compound, space group, method, calculated VBM–CBM gap [eV], expt.
MoSiGe, P3_212, HISS, 0.63, -
CdMg2S2Se, R3m, HSE, 2.57, -
GaTaO4 (gallium tantalum oxide), C2/m, GGA-PBEsol, 4.19, "GaTaO4 (P2/c): band gap 4.61 eV (powder, diffuse reflectance)"
BeCd2ZnTe4, R3m, DFT-LDA, 0.81, -